Simulation summary

CoAlSi (No. 216), point defect Cu_Co, 1 in 8; DFT-PBEsol; density of states within about 0.4 eV of the Fermi level: 0.583 states/eV per atom
LiSb3O8 (No. 14), point defect Cl_O (site 3 of 4), 6.25% Cl; DFT-r2SCAN; lattice constant a: 5.723 Å; lattice constant b: 4.826 Å; lattice constant c: 10.63 Å; mean distance from the doped site to its 3 nearest neighbours: 2.407 Å; change in volume per atom: 7.478 %
Mg2YAs2, slab cut parallel to the (11-20) plane, about 11 Å thick (on the ordered crystal's own axes), with Cd for the outermost Mg; TASK; density of states within about 0.2 eV of the Fermi level: 0.265 states/eV per atom
Sc5InN6 (Pmmm), neutral N interstitial, 48-atom cell, from the pure elements; rev-vdW-DF2 (remark: doubtful: it includes the strain energy of another functional's geometry); formation energy: 3.55 eV
AuIn3, (100) film, about 10 Å thick; HISS+SOC; density of states within about 0.2 eV of the Fermi level: 0.379 states/eV per atom
Y2ScNiCu2Al3 (Amm2), neutral Al interstitial, 36-atom cell, from the pure elements; r2SCAN+rVV10+SOC (remark: doubtful: it includes the strain energy of another functional's geometry); formation energy: 1.07 eV
In3Si3PTe8 (P1), middle pair; r2SCAN+D3(BJ)-ATM (remark: doubtful: it includes the strain energy of another functional's geometry); interaction energy of the pair (negative for attraction): 0.086 eV
InAl4N2P3(11-20) (No. 160), 3.6 Å film; DFT-PBEsol; ionization energy: 5.60 eV
BaAlSnH (P3m1), neutral Sn vacancy, 36-atom cell, from the pure elements; DFT-r2SCAN (remark: doubtful); formation energy: 2.94 eV
Sc2NO (C2/c); r2SCAN+rVV10; volume: 11.1 Å³ per atom
Ta2Ti3WMo10 (No. 47); rev-vdW-DF2; density of states within about 0.4 eV of the Fermi level: 0.832 states/eV per atom
La5FeAg2, slab cut parallel to the (010) plane, about 12 Å thick (on the ordered crystal's own axes), with Y for the outermost La; DFT-r2SCAN; work function: 3.02 eV
Mg4ZnGa(110) (No. 123), 11.5 Å film; r2SCAN+rVV10; surface energy: 0.87 J/m²
double perovskite MgLa2PtO6, point defect Cu_Mg, 1 in 4; PBEsol+U; net spin moment of the cell: 1 μB; largest spin moment on one atom: 0.722 μB
La6PtSe5 (No. 12), point defect V_Se^0 (site 3 of 3), 36-atom cell; r2SCAN+rVV10; density of states within about 0.4 eV of the Fermi level: 0.660 states/eV per atom
IrIn3 (Cmcm); DFT-HSE06; density of states within about 0.2 eV of the Fermi level: 0.292 states/eV per atom
Ta2WSn (No. 40); vdW-DF-cx (remark: doubtful: it includes the strain energy of another functional's geometry); formation energy: 0.04 eV per atom
FePO4 (No. 20); DFT-HSE06 (remark: not the ground state); lattice constant a: 7.429 Å; lattice constant b: 7.451 Å; lattice constant c: 7.333 Å
MgTe (No. 166); HSEsol; calculated band gap: 2.76 eV; vs experimental value: MgTe (F-43m): band gap 3.67 eV (2 K)
Sr2Pt3AgSn4 (No. 115), point defect Pd_Pt (4-fold site), 1 in 12; r2SCAN+rVV10; density of states within about 0.4 eV of the Fermi level: 0.426 states/eV per atom
Zr3RuZn2 (No. 164); DFT-PBEsol; bulk modulus: 140 GPa
ScMnAsO (No. 129), point defect Hf_Sc, 1 in 8; DFT-HSE06 (remark: doubtful: it includes the strain energy of another functional's geometry); substitution energy: 0.67 eV
A15 Ta3Sn, point defect Cr_Ta, 1 in 24; DFT-r2SCAN; substitution energy: 0.88 eV
CaPdRuGe2 (No. 119), point defect Ge_i^0, 25-atom cell; DFT-r2SCAN; largest shift of a host atom: 0.561 Å